Computed values

At the PBE+D3 level, FeOCl (space group Pmmn) (remark: D3 may have made this false) shows a heat of formation of -1.09 eV/atom. In the lab, it shows a formation enthalpy of -411 kJ/mol (powder, 298.15 K, HCl solution calorimetry).
According to r2SCAN0, half-Heusler ZrNiSn (space group F-43m) has a unit-cell edge length a of 6.079 Å. Experimentally, ZrNiSn (F-43m) has a = 6.109 Å (neutron powder diffraction).